formula  space group  case  lab value  functional  remark  electron affinity [eV]
GeSiO4(001) surface  P21/c, no. 14  9.4 Å thick film  -  HSE06@PBE  -  4.05
AuTeI(001) surface  P21/c, no. 14  7.1 Å thick film  -  PBE  -  4.44
Sb2SeTe2(010) surface  C2/m, no. 12  6.3 Å thick film  -  PBEsol  -  4.32
Cd2SSe(11-20) surface  P3m1, no. 156  6.4 Å thick film  -  HSE06@PBE  -  3.90
hexagonal WO3  P6/mmm  (11-20) surface, 12.4 Å film  WO3 (P21/c): electron affinity = 6.4 eV  PBE  -  6.03
Sb4S3Te3  Cm, no. 8  sheet, 2-layer  -  revPBE+D3  doubtful  5.15
Hf2Zr3S10  C2/m, no. 12  sheet, 2-layer  -  vdW-DF-cx  -  5.27
Y2Si2O7  -  (110) film, about 11 Å thick  -  PBE  -  2.10
Si2N2O  Cmc21  (110) surface, 9.4 Å film  -  LDA  -  3.30
GeTe  -  (11-20) film, thickness ≈ 13 Å, Cd substituted for the outermost Ge  -  PBE0@PBE  -  3.81
anti-K2NiF4-type Ca4As2O(100) surface  -  4.5 Å thick film  -  WC  -  1.15
AlAs  -  (110) film, about 14 Å thick  -  PBE  -  4.42
AgInTe2  I-42d  (110) surface, 9.3 Å film  -  PBEsol  -  4.26
BiSbSeTe2  R3m, no. 160  sheet, 1-layer  -  PBE+D3(BJ)  doubtful  4.15
anatase-type ZrO2  I41/amd  (110) surface, 5.7 Å film  ZrO2 (phase not stated): electron affinity = 2.5 eV  PBEsol  -  2.78
BiSbS2I2  Pmc21, no. 26  sheet, 1-layer  -  PBE+D3(BJ)  -  4.45
ZnSiN2(11-20) surface  R3m, no. 160  9.2 Å thick film  -  PBEsol  -  4.28
Si2CGe(11-20) surface  R3m, no. 160  3.4 Å thick film  -  PBEsol  -  4.27
GeSi2N4(010) surface  P21/m, no. 11  4.4 Å thick film  -  PBE  -  5.26
Ge3Sb6Se2STe9  -  sheet  -  PBE  doubtful  4.66
orthorhombic SnSe  Pnma, no. 62  sheet, 2-layer  SnSe (orthorhombic (GeS-type, Pnma)): electron affinity = 4.03 eV ((100) face, photoemission plus optical absorption)  rev-vdW-DF2  -  3.72
La2SO6(001) surface  C2/c, no. 15  8.1 Å thick film  -  PBE  -  1.12
InAlP2(010) surface  Cm, no. 8  8.0 Å thick film  -  PBE+D3(BJ)  -  3.71
SiO2  -  (0001) film, thickness ≈ 13 Å, Se substituted for the outermost O  -  PBEsol  -  4.04
BaCd2Sb2(10-11) surface  P-3m1, no. 164  11.2 Å thick film  -  PBE  -  3.30
Cd2HgS2Se(11-20) surface  P3m1, no. 156  4.3 Å thick film  -  HSE06@PBE  -  3.87
In2AlGaP4(010) surface  Cm, no. 8  6.1 Å thick film  -  PBE  -  4.73
ScGaZnO4(11-20) surface  R3m, no. 160  6.5 Å thick film  -  r²SCAN  -  3.11
Si2GeSn(11-20) surface  P3m1, no. 156  6.1 Å slab, dangling bonds saturated with H  -  PBE  -  3.23
α-Al2O3(0001) surface  -  4.4 Å thick film  Al2O3 (amorphous): electron affinity = 3 eV  PBEsol  -  2.20
Ga5As2Sb3  -  (100) film, film thickness ~8 Å, {110}-oriented with respect to the parent cubic axes, P in place of the outermost As  -  HSE06  -  3.74
2H-WSSe  P63mc  sheet, 1 layer  -  PBE  doubtful  3.34